When Al substituting for Cr in CrSnO2 [P63/mmc] (1 in 8) is calculated with HSE06 (remark: doubtful: it includes the strain energy of another functional's geometry), the substitution energy is -1.63 eV. We ran HSE06 on a substitutional aluminum impurity at the palladium site (4-fold site) in hexagonal GePd$_2$ [No. 189] (5.56% Al-doped) and found that its mean density of states in a window of roughly ±0.4 eV centred on E$_F$ is 0.157 states/eV per atom. When a substitutional selenium impurity at the bromine site (next to 2 K and 2 Sr) in orthorhombic Br$_3$KSr [No. 63] (substituted fraction x = 1/18) is calculated with HSE06 (remark: doubtful), the largest local magnetic moment (spin contribution) is 0.762 Bohr magnetons. We ran LDA on neutral yttrium on the copper site in rhombohedral CuRu$_3$Y$_2$ [No. 166] (relative to the pure elements, supercell of 24 atoms) (remark: doubtful: it includes the strain energy of another functional's geometry) and found that its ΔE$_f$ is 1.01 eV. In experiments on GaTe (monoclinic layered, C2/m), the band gap is 1.66 eV (photoluminescence). We ran HSE12s on rock-salt GaTe [No. 225] and found that its calculated E$_g$ is 0.00 eV. We ran HSE06 on a neutral vacancy on the niobium sublattice in CCuNb$_2$ MAX phase (relative to the pure elements, supercell of 32 atoms) (remark: doubtful: it includes the strain energy of another functional's geometry) and found that its ΔE$_f$ is 3.75 eV. We ran r2SCAN on a neutral vacancy on the yttrium sublattice in tetragonal Ga$_3$Ni$_4$SiY$_2$ [No. 115] (calculated in a cell of 30 atoms) and found that its mean density of states in a window of roughly ±0.4 eV centred on E$_F$ is 0.599 states/eV per atom. When a substitutional selenium impurity at the tellurium site (6-fold site) in Bi2Te3-type In$_2$Te$_3$ [No. 166] (substituted fraction x = 1/21) is calculated with LDA, the mean density of states in a window of roughly ±0.4 eV centred on E$_F$ is 0.386 states/eV per atom. When a neutral vacancy on the barium sublattice in tetragonal AsBaBiCu [No. 129] (calculated in a cell of 32 atoms) is calculated with PBEsol, the mean density of states in a window of roughly ±0.4 eV centred on E$_F$ is 0.553 states/eV per atom. We ran r2SCAN on a substitutional tellurium impurity at the selenium site in cubic Bi$_2$Pt$_3$Se$_2$ [No. 199] (substituted fraction x = 1/8) and found that its unit cell dimension a is 8.632 Å, its mean distance between the dopant and its 3 nearest neighbours is 2.592 Å and its per-atom volume change ΔV/V$_0$ is 0.848 %. When the (10$\bar{1}$0) surface plane of trigonal Pb$_3$S$_2$Se$_4$Sn$_3$ [No. 164] (t$_{film}$ = 10.9 Å) is calculated with r2SCAN+rVV10, the calculated E$_g$ is 0.63 eV. We ran PBEsol on a thin film exposing the (110) face of PdSn (thickness: approx. 10 Å) and found that its unit cell dimension a is 6.288 Å, its b is 7.280 Å, its nearest-neighbor distance averaged over all atoms is 2.631 Å and its vertical height h between the lowest and highest atoms is 9.120 Å. We ran r2SCAN on a substitutional indium impurity at the cadmium site (site 7 of 7) in rhombohedral Cd$_7$Se$_5$Te$_2$ [No. 160] (substituted fraction x = 1/21) (remark: doubtful: the moment doesn't fit the electron count, so bands are partly filled on this k-mesh) and found that its total magnetic moment per cell is 0.556 Bohr magnetons and its largest local magnetic moment (spin contribution) is 0.122 Bohr magnetons. We ran r2SCAN+D3(BJ) on Ga4Te2SeS [Pm] and found that its average volume per atom is 26.9 Å³/atom. We ran r2SCAN on a neutral I interstitial in Cs2ThBr5I [I4mm] (36-atom cell, from the pure elements) and found that its ΔE$_f$ is 1.16 eV. When the neutral hydrogen interstitial in tetragonal ordered In$_{0.75}$Ga$_{0.25}$N [No. 121] (relative to the pure elements, supercell of 32 atoms) is calculated with SCAN+rVV10 (remark: doubtful: it includes the strain energy of another functional's geometry), the ΔE$_f$ is 1.08 eV.